Calculated properties

We ran r2SCAN+rVV10 on the sodium barium phosphide NaBaP in P-62m, No. 189 and found that its density is 3.77 g/cc, its formation energy ΔE_cp relative to the most competing phases is -75 meV per atom and its crystal binding energy relative to isolated atoms is 3.29 eV atom⁻¹.
When the platinum titanium oxide Pt2TiO6 in Pnnm, No. 58 is calculated with r²SCAN, the density is 9.25 g/cc, the formation energy ΔE_cp relative to the most competing phases is 12 meV per atom and the crystal binding energy relative to isolated atoms is 5.19 eV atom⁻¹.
We ran r2SCAN+rVV10 on BiSbAs in P-3m1, No. 164 and found that its volume per atom is 29.1 A^3/atom.
When intermetallic AgCd3 in P63/mmc, No. 194 is calculated with r²SCAN, the transport spin polarization (negative if minority spins dominate) is 0.00 %, the lowest Drude plasma frequency in any crystal direction is 7.87 eV, the largest plasma energy ħω_p along any direction is 7.98 eV, the ρ_0λ is 11.4 10⁻¹⁶ Ω m², the resistivity times electron mean free path along the axis where the product is smallest is 11.3 10⁻¹⁶ Ω m² and the resistivity times electron mean free path along the axis where the product is largest is 11.5 10⁻¹⁶ Ω m².
We ran a fit to the RPA's screening (on r2SCAN's bands) on the sodium beryllium selenide Na2BeSe2 in Ibam, No. 72 and found that its screening wave vector is 1.16 Å⁻¹.
We ran PBEsol on the (111) surface of zirconium copper aluminum nitride Zr3Cu2AlN in Fd-3m, No. 227 and found that its E_surf is 1.97 J m-2.
When the magnesium nickel hydride MgNiH3 in Pm-3m, No. 221 is calculated with PBEsol, the heat of formation is -0.25 eV atom⁻¹.
We ran Boltzmann equation in r2SCAN on the silver indium aluminum oxide Ag2InAlO4 in P-3m1, No. 164 and found that its fractional contribution of intermode tunnelling to κ_ph at T = 300 K from the phonon Boltzmann equation in r2SCAN is 1.42 %, its ratio of κ_L in the most conductive direction to that in the least conductive at 300 K (Boltzmann transport, r²SCAN) is 1.25, its r2SCAN BTE phonon thermal conductivity κ_ph in the direction of poorest heat conduction at 300 K is 14.38 W/m·K, its average frequency-normalised phonon linewidth at 300 K (Boltzmann transport, r2SCAN) is 1.95 %, its average κ_L at 300 K (BTE, r2SCAN) is 15.59 W/m·K and its average lattice thermal conductivity at 300 K for a grain size of 50 nm (r2SCAN) is 8.2 W/m·K.
We ran HSE06 on RbBa4Zr4N8F in I4/mmm, No. 139 and found that its computed E_gap is 2.11 eV.
When the (001) surface of TlPO3 in P-421c is calculated with r²SCAN, the ionisation energy is 6.15 eV.
We ran HSE06 on cubic perovskite strontium germanate and found that its heat of formation is -2.27 eV atom⁻¹.
When the yttrium aluminum molybdenum oxide Y2AlMoO6 in P21/c, No. 14 is calculated with r2SCAN+U, the bulk modulus B_0 is 202 GPa.
When the neodymium molybdenum oxide Nd2MoO6 in C2/c, No. 15 is calculated with HSE06 (remark: 4f levels left out), the computed minimum vertical gap between the valence and conduction bands is 3.54 eV.
Experiment gives SiC (P3m1) a volume of 10.34 Å³/atom (diffraction). When 10H-SiC in P3m1 is calculated with r2SCANh, the volume per atom is 10.3 A^3/atom.
We ran r²SCAN on LiBa3GaP2H2S in Pmm2, No. 25 and found that its volume per atom is 22.0 A^3/atom.
We ran r²SCAN on BeB2O4 in R-3 (temperature: 300, grain: 1000) and found that its κ_ph ∥ c (300 K, BTE, r2SCAN) is 129.29 W/m·K.
We ran r²SCAN on intermetallic PrZn2 in Imma, No. 74 and found that its volume per atom is 21.5 A^3/atom.
When intermetallic Nb3Ga2 in P4/mbm, No. 127 is calculated with PBEsol, the electrical resistivity due to phonon scattering at 300 K along the least resistive direction is 11.39 μΩ cm, the ρ_max/ρ_min over crystal directions is 2.07, the resistivity due to phonon scattering at 77 K, calculated with Ziman's formula is 2.39 μΩ cm, the phonon-limited TCR at 300 K is 0.370 % per K, the electron mean free time in the Drude model at 300 K is 20.2 fs and the plasma frequency (PBEsol) is 3.73 eV.
When GeW2O6 in P42/mnm, No. 136 is calculated with r2SCAN+U, the net magnetic moment μ is 0.00 μB/atom.
Experimentally, AlN (P63mc) has a bulk modulus of 201 GPa (ceramic, hot pressed, 1% porosity). When aluminum nitride in Pbam, No. 55 is calculated with r²SCAN, the bulk modulus B_0 is 208 GPa.
We ran r²SCAN on the (310) surface of zinc manganese nitride ZnMn4N5 in I4/m, No. 87 and found that its E_surf is 0.91 J m-2.
Measurements on ZnO (wurtzite, P63mc) find a thermal conductivity of 60 W/(m K) (in the basal plane). We ran r²SCAN on zinc oxide in F-43m, No. 216 (temperature: 300) and found that its lattice thermal conductivity along the most conductive direction at 300 K (BTE, r2SCAN) is 53.15 W/m·K, its average LTC at 300 K excluding isotope scattering, from r2SCAN Boltzmann transport calculations is 59.73 W/m·K, its 4-phonon to total scattering rate ratio for heat-carrying modes (phonon BTE, r2SCAN, 300 K) is 13.6 %, its Λ at κ_cum/κ_L = 0.5 (r2SCAN phonon BTE, 300 K) is 123.4 nm, its κ_lat along the a axis at 300 K from the phonon Boltzmann equation in r2SCAN is 53.15 W/m·K and its BTE-calculated b-direction phonon thermal conductivity κ_ph at 300 K in r2SCAN is 53.15 W/m·K.
When Ba3AgHgSb3 in P-6 is calculated with r²SCAN, the net magnetic moment μ is 0.00 μB/atom.
We ran r²SCAN on intermetallic RhZnIn2 in P42/mnm, No. 136 and found that its net magnetic moment μ is 0.00 μB/atom.